Simulation summary

hexagonal WNbS2Se2 (space group P-6m2, no. 187) by rVV10 (remark: without LO-TO splitting) → highest phonon wavenumber at q = 0 (without LO–TO splitting) 391 cm-1
trigonal Ta2CB (space group P-3m1, no. 164) by SevenNet-l3i5 (machine-learned potential) → volume per atom 12.5 A^3/atom
NiRh2 (space group Immm) by PBEsol+DMFT → highest long-lived on-site d-electron moment in the paramagnetic (PM) phase 0.212 μ_B, largest equal-time local magnetic moment of any d shell 1.301 μ_B, quasiparticle mass renormalisation 1.453
tetragonal Sr4SbPBr2 (space group I-4m2, no. 119) by PBEsol → electron effective mass 0.36 m0
monoclinic LaSn (space group P2_1/m, no. 11) by PBEsol → calculated band gap 0.00 eV
trigonal Ta2Si3C5 (space group P3m1, no. 156), uniaxial strain ε = -0.75% along [0001] by r2SCAN → lowest zone-centre optic mode frequency (negative when imaginary) 63.69 cm-1
RbYS2 (space group R-3m), on the lattice of CsYS2 by LDA → calculated band gap 2.13 eV; vs observed: RbYS2 (R-3m): optical gap = 4.04 eV (at room temperature, from photoluminescence excitation spectra, on an Eu-doped single crystal)
orthorhombic MgHgZnTe3 (space group Pmm2, no. 25) by r2SCAN → volume per atom 32.5 A^3/atom
orthorhombic CoPtCu (space group Imm2, no. 44) by LDA → net magnetization 0.67 μ_B/atom
LiNi2Sb (space group Fm-3m) by OFR2 → D(E) averaged from about 0.2 eV below to about 0.2 eV above E_F 0.559 states/eV per atom, average band velocity magnitude at E_F 5.590 10⁵ m/s
Cu2CaGeTe4 (space group I-42m), -2.4% biaxial strain in the (100) plane by HSE03 → volume per atom 30.2 A^3/atom
tetragonal ScIr3Al2 (space group P4/mmm, no. 123) by PBEsol (remark: without LO-TO splitting) → highest phonon wavenumber at q = 0 (without LO–TO splitting) 414 cm-1
CrC (space group Cmcm) by r2SCAN → lowest zone-centre optic mode frequency (negative when imaginary) 169.7 cm-1
orthorhombic Cd2TiSe2S2 (space group Fmm2, no. 42) by LDA → calculated direct gap E_g,dir 1.484 eV
tetragonal SrRu2GeAs (space group I4mm, no. 107) by r²SCAN+SOC → volume per atom 19.2 A^3/atom
orthorhombic BaPtAlSn2 (space group Imm2, no. 44) by r2SCAN → D(E) averaged from about 0.2 eV below to about 0.2 eV above E_F 0.300 states/eV per atom
tetragonal RuRh2Pt (space group I4/mmm, no. 139) by PBEsol → volume per atom 13.8 A^3/atom
SrAsH (space group R3m) by r2SCAN → ΔE_f -0.88 eV/atom
BaTiP2S8 (space group P-3), +4.5% biaxial strain in the (0001) plane by DD-RSH-CAM → calculated band gap 1.78 eV
rhombohedral SrAg4Sb2 (space group R-3m, no. 166), under uniaxial strain of +3% in the [11-20] direction, other dimensions fixed by HSE06 → D(E) averaged from about 0.2 eV below to about 0.2 eV above E_F 0.074 states/eV per atom, E_strain 6.838 meV atom⁻¹, σ (uniaxial, tension positive) 2.902 GPa
Ge2SSe3 (space group Cm), -2.4% biaxial strain in the (001) plane by r²SCAN+D3(BJ) → calculated band gap 1.30 eV
tetragonal LaRu2SiAs (space group I4mm, no. 107), +0.5% biaxial strain parallel to (001) by HISS → volume per atom 17.9 A^3/atom
tetragonal LaIr2B2N (space group I4/mmm, no. 139) by r2SCAN → ab-plane electron-phonon resistivity at 300 K 17.84 μΩ cm, phonon-limited resistivity along the c axis at 300 K 17.20 μΩ cm, λ_e-ph 0.296, electronic MFP λ_e (T = 300 K) 16.36 nm
Rb2PbCd2Se4 (space group C2/m) by r²SCAN+rVV10 → ΔE_f -0.98 eV/atom